DFT results

According to PBEsol, Co₃Ir [P6̄m2, no. 187] (biaxial ε∥ = +2%, (0001) plane) has a total magnetic moment per atom of 1.3 μ_B/atom.
At the mBJ level, CoNiF4 [Cmmm] shows a total magnetic moment per atom of 0.2 μ_B/atom.
At the PBEsol level, CrWVN₃ [P3m1, no. 156] (lattice fixed to that of TaWCrN₃) shows a total magnetic moment per atom of 0.2 μ_B/atom.
At the HSEsol level, MnNiTi2O6 [R3] shows a total magnetic moment per atom of 0.3 μ_B/atom.
At the PBE level, NiP [P6₃/mmc, no. 194] (lattice fixed to that of NiAs) shows a total magnetic moment per atom of 0.0 μ_B/atom.
At the LDA level, a two-dimensional (2D) nanosheet of NbVS₄ (in-plane strain: +2%, biaxial) shows a total magnetic moment per atom of 0.0 μ_B/atom.
According to PBEsol, TiCrCuSe₄ [Ima2, no. 46] has a total magnetic moment per atom of 0.4 μ_B/atom.
According to r2SCAN, AlCo2Ni [P21/m] has a total magnetic moment per atom of 0.9 μ_B/atom.
According to PBE, Co₃Fe₄ [R3, no. 146] (P = 5 GPa) has a total magnetic moment per atom of 2.1 μ_B/atom.
At the PBE level, SnGaFe₆ [P4/mmm, no. 123] shows a total magnetic moment per atom of 1.7 μ_B/atom.
At the r2SCAN level, FeNaO₂ [C2/m, no. 12] (biaxial ε∥ = -1%, (001) plane) shows a total magnetic moment per atom of 0.0 μ_B/atom. In experiments on unstrained FeNaO2 (R-3m), the saturation moment per atom is 1.25 μB (in a saturating field, pulsed-field magnetization to 25 T).
At the r2SCAN level, Bi2FeAlO6 [P4/mmm] shows a total magnetic moment per atom of 0.2 μ_B/atom.
At the PBE+U level, VTl₆O₅ [I4mm, no. 107] shows a total magnetic moment per atom of 0.0 μ_B/atom.
At the PBE+U level, Al₅Ga₂AgGd₂ [P4mm, no. 99] shows a total magnetic moment per atom of 0.0 μ_B/atom.
According to r2SCAN, MgCr2O4 [Fd-3m] (remark: not the ground state) has a total magnetic moment per atom of 0.9 μ_B/atom.
At the AM05 level, VCuSSe [Pmm2, no. 25] shows a total magnetic moment per atom of 0.5 μ_B/atom.
At the PBE level, Fe₂Sc₂N₃Cl₃ [P6̄m2, no. 187] (remark: not the ground state) shows a total magnetic moment per atom of 0.7 μ_B/atom.
According to r2SCAN, tetrataenite (NiFe) has a total magnetic moment per atom of 1.7 μ_B/atom. In the lab, Fe0.5Ni0.5 (alloy, Fm-3m) shows a saturation moment per atom of 1.69 μB (experimental value quoted from Swartzendruber et al.).
At the PBE level, VFeO₄-II (remark: not the ground state) shows a total magnetic moment per atom of 0.8 μ_B/atom.
According to TPSS, Pd₂MnSb [Pm3̄m, no. 221] has a total magnetic moment per atom of 1.1 μ_B/atom. In experiments on Pd2MnSb (phase not stated), the saturation moment per atom is 1.1 μB.
According to r2SCAN, Cr₂InSbO₈ [C2/c, no. 15] has a total magnetic moment per atom of 0.3 μ_B/atom.
According to PBE, Ga₂VMg [P4̄3m, no. 215] has a total magnetic moment per atom of 0.8 μ_B/atom.
At the PBE level, WVSe₄ [Cmmm, no. 65] (lattice fixed to that of NbWSe₄) shows a total magnetic moment per atom of 0.1 μ_B/atom.
At the r2SCAN level, FeBi₂ScO₆ [R3, no. 146] (remark: not the ground state) shows a total magnetic moment per atom of 0.5 μ_B/atom.
At the PBE+D3(BJ) level, ReSTe [P6̄m2, no. 187] shows a total magnetic moment per atom of 0.0 μ_B/atom.
According to r2SCAN, Cd₃MnO₄ [P4/mmm, no. 123] has a total magnetic moment per atom of 0.0 μ_B/atom.
At the PBE level, FeSbAsS [P4/nmm, no. 129] shows a total magnetic moment per atom of 0.5 μ_B/atom.
At the PBE level, Cr₅Te₈ [P3̄m1, no. 164] (biaxial ε∥ = -1%, (0001) plane) shows a total magnetic moment per atom of 1.1 μ_B/atom. In the lab, unstrained CrTe1.6 (alloy, C2/m) shows a saturation moment per atom of 0.9231 μB (saturation magnetization).
According to PBE+U, AgAuCoO2 [C2/c] has a total magnetic moment per atom of 0.0 μ_B/atom.
According to r2SCAN, NaTlV2O6 [C2/c] has a total magnetic moment per atom of 0.0 μ_B/atom.
At the PBEsol level, Fe2PtMn [I4/mmm] (remark: not the ground state) shows a total magnetic moment per atom of 2.2 μ_B/atom.
According to HSE03, a two-dimensional (2D) nanosheet of CoCl₂ (uniaxial strain of -0.75% parallel to the shortest primitive vector) has a total magnetic moment per atom of 1.0 μ_B/atom.